{"compound": "CoBi2O6", "space_group": "P-31m", "method": "EV93", "calculated Eg [eV]": 0.00}
{"compound": "In₄AlSb₅", "space_group": "I4̄", "method": "DFT-HSE06", "calculated Eg [eV]": 0.65}
{"compound": "CsKRb₂Mg₄Sb₄", "space_group": "I4mm", "method": "DFT-PBEsol", "calculated Eg [eV]": 1.07}
{"compound": "Sc2IrZn", "space_group": "Fm-3m", "method": "SCAN+rVV10", "calculated Eg [eV]": 0.00}
{"compound": "FrNa₂AsS₄", "space_group": "I4̄2m", "system": "under biaxial strain of +0.75% in the (100) plane", "method": "r2SCANh", "calculated Eg [eV]": 3.16}
{"compound": "CsNa₂Bi", "space_group": "Pmmn", "system": "P = 3 GPa", "method": "DFT-HSE06", "calculated Eg [eV]": 1.06}
{"compound": "ZrAuGa", "space_group": "P6̄m2", "method": "DFT-HSE06", "calculated Eg [eV]": 0.00}
{"compound": "InBiSe2Te", "space_group": "Cm", "method": "HSE06+D3(BJ)", "calculated Eg [eV]": 0.54}
{"compound": "CdZn₃Te₄", "space_group": "R3m", "system": "+4.5% uniaxial strain parallel to [112̄0]", "method": "DFT-HSE06", "calculated Eg [eV]": 1.76}
{"compound": "Al₃BN₄", "space_group": "P4̄3m", "system": "under biaxial strain of -0.5% in the (110) plane", "method": "DD-RSH-CAM", "calculated Eg [eV]": 5.54}
{"compound": "IrWO₄", "space_group": "I4₁md", "method": "DFT-HSE06", "remark": "doubtful", "calculated Eg [eV]": 1.05}
{"compound": "Bi2In2S", "space_group": "R-3m", "method": "DFT-PBEsol", "calculated Eg [eV]": 0.00}
{"compound": "BaCu₂Se₂", "space_group": "P3̄m1", "system": "constrained to the SrCu₂Se₂ lattice", "method": "DFT-r2SCAN", "calculated Eg [eV]": 1.13, "lab value": "unstrained BaCu2Se2 (Pnma): band gap 1.8 eV (powder, 295 K, diffuse reflectance)"}
{"compound": "CsCuSe", "space_group": "Cmcm", "system": "+1.2% uniaxial strain parallel to [100]", "method": "DFT (LDA)", "calculated Eg [eV]": 1.61}
{"compound": "CsScS₂", "space_group": "R3̄m", "method": "B3LYP", "calculated Eg [eV]": 3.03}
{"compound": "Rb2Te5", "space_group": "C2/m", "method": "DFT-HSE06", "calculated Eg [eV]": 0.92}
{"compound": "ScGaO₃", "space_group": "Pcca", "method": "DFT-HSE06", "calculated Eg [eV]": 5.37}
{"compound": "TaV", "space_group": "P4/nmm", "system": "2/2 superlattice", "method": "PBEsol+DMFT", "calculated Eg [eV]": 0.00}
{"compound": "SrGe2Te3", "space_group": "P-3m1", "method": "MS0", "calculated Eg [eV]": 1.23}
{"compound": "Ag₂CdGeS₂Te₂", "space_group": "C2", "method": "DFT-PBEsol", "calculated Eg [eV]": 0.17}
{"compound": "GaAl₃As₂BiSb", "space_group": "Cm", "method": "DFT-HSE06", "calculated Eg [eV]": 0.69}
{"compound": "HfTiO₄", "space_group": "Pmn2₁", "method": "SCAN+rVV10", "calculated Eg [eV]": 2.93, "lab value": "HfTiO4 (orthorhombic, Pbcn): optical gap 3.42 eV (nanostructure, nanocrystalline sputtered film, allowed indirect transition, optical transmission)"}
{"compound": "CaSnO₂S", "space_group": "P4mm", "method": "DFT-r2SCAN", "calculated Eg [eV]": 1.22}
{"compound": "delafossite ScCuO₂", "space_group": "R3̄m", "method": "TPSSh", "calculated Eg [eV]": 3.11, "lab value": "optical gap 3.88 eV (3-layer polytype, powder, UV-vis absorption spectra)"}